Calculated properties

According to HSE06+D3, a two-dimensional (2D) nanosheet of TeP2O6F2 in No. 147 (2 layers) has an average distance from each atom to its closest neighbor of 1.574 Å, a separation of the outermost nuclei along the surface normal of 13.34 Å and a mean interlayer spacing ⟨d⟩ of 6.936 Å.

At the r2SCAN+SOC level, Cr7Ge in R-3m (close pair) (remark: doubtful: the run may have ended in a false, metastable or unconverged electronic or spin state) shows a DOS within ~0.4 eV of EF of 0.671 states/eV per atom, a total spin magnetic moment of the cell of 0.042 μ_B and a largest local spin magnetic moment μ_spin of 0.005 μ_B.

At the DFT (PBEsol) level, Ru4NbY3(110) surface in No. 123 (6.9 Å film) shows a DOS within ~0.2 eV of EF of 1.131 states/eV per atom.

According to DSH, Sb4In2Se3S5Cl2 in No. 1 has a calculated bandgap of 1.6 eV.

At the hybrid DFT (HSE06) level, a silver-on-silicon substitution (Ag_Si) in CaF2-type NiSi2 (1 in 16) shows a DOS within ~0.4 eV of EF of 0.167 states/eV per atom.

At the DFT (r2SCAN) level, the (100) surface of Ag3Al in C2/m (6.0 Å film) shows a DOS within ~0.2 eV of EF of 0.328 states/eV per atom.

According to hybrid DFT (HSE06), ordered NbW0.5Mo0.5(110) surface in No. 225 (9.0 Å film) has a DOS within ~0.2 eV of EF of 0.597 states/eV per atom.

Measurements on ZrO2 (P21/c) find a volume of 11.88 Å³/atom (diffraction). At the DFT (PBEsol) level, monoclinic ZrO2 shows an average volume per atom of 12 A^3/atom.

According to DFT (r2SCAN), MoTa7Si4 in No. 71 (close pair) has a DOS within ~0.4 eV of EF of 0.583 states/eV per atom and a binding energy Eb of the defect pair (negative for attraction) of 0.129 eV.

At the vdW-DF2 level, Zn5La4Ca(110) surface in No. 123 (7.8 Å film) shows a DOS within ~0.2 eV of EF of 1.014 states/eV per atom.

At the HSE06+D3(BJ) level, Te substituting for Se (site 7 of 7) in Hf3ZrSSe7 in P3m1 (1 in 21) (remark: doubtful: it includes the strain energy of another functional's geometry) shows a ΔE_sub of 1.0 eV.

At the r2SCAN+D3(BJ) level, a zinc-on-niobium substitution (Zn_Nb) (site 1 of 2) in NbSe2 in No. 194 (1 in 12) shows a ΔE_sub of 2.6 eV.